First-principles data

With PET-OMat-S (machine-learned potential), we obtain for YAs (space group #225) (same cell size and shape as YSb) (remark: without LO-TO splitting) a highest zone-center phonon frequency of 99 cm⁻¹. With PET-MAD-S 1.6 (machine-learned potential), we obtain for SnNaSc (space group #216) (remark: without LO-TO splitting) a highest zone-center phonon frequency of 255 cm⁻¹. With RPBE, we obtain for Ni2SrAs2 (space group #139) (+1% (001) biaxial strain) (remark: without LO-TO splitting) a highest zone-center phonon frequency of 217 cm⁻¹. Calculations on AlSc7N8 (space group #12) with PET-OMat-S (machine-learned potential) (remark: without LO-TO splitting) yield a highest zone-center phonon frequency of 669 cm⁻¹. With PET-OMat-S (machine-learned potential), we obtain for Al3V3N8 (space group P-6) (remark: without LO-TO splitting) a highest zone-center phonon frequency of 915 cm⁻¹. With PET-OMAD-S (machine-learned potential), we obtain for CsCl-type PdAl (-1.6% axial strain in the [110] direction) (remark: without LO-TO splitting) a highest zone-center phonon frequency of 247 cm⁻¹. With PBE+D3(BJ), we obtain for InTe (space group P-6m2) (remark: without LO-TO splitting) a highest zone-center phonon frequency of 202 cm⁻¹. Calculations on ZnNb3 (space group #25) with PBEsol (remark: without LO-TO splitting) yield a highest zone-center phonon frequency of 214 cm⁻¹. Calculations on Pb2SnTiO6 (space group P4/mmm) with r2SCAN+rVV10 (remark: without LO-TO splitting) yield a highest zone-center phonon frequency of 765 cm⁻¹. With SCAN, we obtain for GeSi3 (space group #160) (pressure: 1.5 GPa) (remark: without LO-TO splitting) a highest zone-center phonon frequency of 512 cm⁻¹. Measurements on Si0.75Ge0.25 (diamond-type random alloy, Fd-3m) find a highest zone-centre phonon of 502 cm⁻¹ (film, 300 K, Raman scattering). Calculations on MgPbPt6O8 (space group Pm-3) with MACE-MPA-0 (machine-learned potential) (remark: without LO-TO splitting) yield a highest zone-center phonon frequency of 526 cm⁻¹. With MACE-MPA-0 (machine-learned potential), we obtain for Ni6MgAlC2 (space group P4/mmm) (remark: without LO-TO splitting) a highest zone-center phonon frequency of 597 cm⁻¹. Calculations on Cu2AgPt (space group #123) with PBE (remark: without LO-TO splitting) yield a highest zone-center phonon frequency of 231 cm⁻¹. Calculations on InNa3 (space group #225) (same cell size and shape as Na3Hg) with PET-OMat-S (machine-learned potential) (remark: without LO-TO splitting) yield a highest zone-center phonon frequency of 145 cm⁻¹. With PBE, we obtain for wurtzite AlN (space group #186) (+1% (10-10) biaxial strain) (remark: without LO-TO splitting) a highest zone-center phonon frequency of 695 cm⁻¹. When AlN (F-43m) is measured, the highest zone-centre phonon is 646 cm⁻¹ (film, infrared spectroscopic ellipsometry). With PBE, we obtain for Al2B3N3P2 (space group Cm) (remark: without LO-TO splitting) a highest zone-center phonon frequency of 944 cm⁻¹. With PET-OMat-S (machine-learned potential), we obtain for ZnAsS (space group #62) (remark: without LO-TO splitting) a highest zone-center phonon frequency of 298 cm⁻¹. Calculations on Mo2S3Se (space group #156) (+1.5% axial strain in the [1-100] direction) with PBE+D3(BJ) (remark: without LO-TO splitting) yield a highest zone-center phonon frequency of 458 cm⁻¹. Calculations on GaMg6LiO8 (space group #123) (+2% axial strain in the [110] direction) with PBE (remark: without LO-TO splitting) yield a highest zone-center phonon frequency of 646 cm⁻¹. Calculations on KRbBrI (space group #123) (+3.6% (001) biaxial strain) with PBE (remark: without LO-TO splitting) yield a highest zone-center phonon frequency of 99 cm⁻¹. Calculations on 4H-Ge (space group #194) with GFN1-xTB (tight binding) (remark: without LO-TO splitting) yield a highest zone-center phonon frequency of 228 cm⁻¹. Experiment gives Ge (Fd-3m) a highest zone-centre phonon of 300 cm⁻¹ (at room temperature, by Raman spectroscopy, on intrinsic Ge). Calculations on Cd5HgSTe5 (space group Cm) with Stillinger-Weber (force field) (remark: without LO-TO splitting) yield a highest zone-center phonon frequency of 340 cm⁻¹. With PET-MAD-S 1.6 (machine-learned potential), we obtain for SnGe3Si12 (space group #8) (remark: without LO-TO splitting) a highest zone-center phonon frequency of 494 cm⁻¹. With PET-OMat-S (machine-learned potential), we obtain for AgIrMoNb (space group #25) (remark: without LO-TO splitting) a highest zone-center phonon frequency of 235 cm⁻¹.